First-principles data

When Ga2BeO4 [P21/m] is calculated with DFT-r2SCAN, the volume is 11.2 Å³ per atom.
When Pb2SeTe [R-3m] (-0.5% biaxial strain in the (0001) plane) is calculated with DFT-PBE, the volume is 32.3 Å³ per atom.
When Hf2TiO6 [C222] is calculated with SevenNet-l3i5 (machine-learned potential), the volume is 23.3 Å³ per atom.
When GeSe (germanium(II) selenide) [Cmcm] is calculated with rev-vdW-DF2, the volume is 23.0 Å³ per atom. In experiments on GeSe (Pnma), the volume is 22.57 Å³/atom (diffraction).
When LaSb5O12 [R-3m] is calculated with DFT-PBEsol, the volume is 14.1 Å³ per atom. In the lab, LaSb5O12 (R-3m) shows a volume of 13.96 Å³/atom (293 K, diffraction).
When wurtzite AlN [P63mc] (+2% uniaxial strain along [11-20]) is calculated with PET-MAD-S 1.6 (machine-learned potential), the volume is 10.5 Å³ per atom. When unstrained AlN (P63mc) is measured, the volume is 10.43 Å³/atom (diffraction).
We ran DFT-PBE on WMoO6 [Pmm2] (+2.4% biaxial strain in the (001) plane) and found that its volume is 14.8 Å³ per atom.
We ran PET-OMat-S+D3(BJ) (machine-learned potential) on AlBN2 [P3m1] (at 16 GPa) and found that its volume is 7.7 Å³ per atom.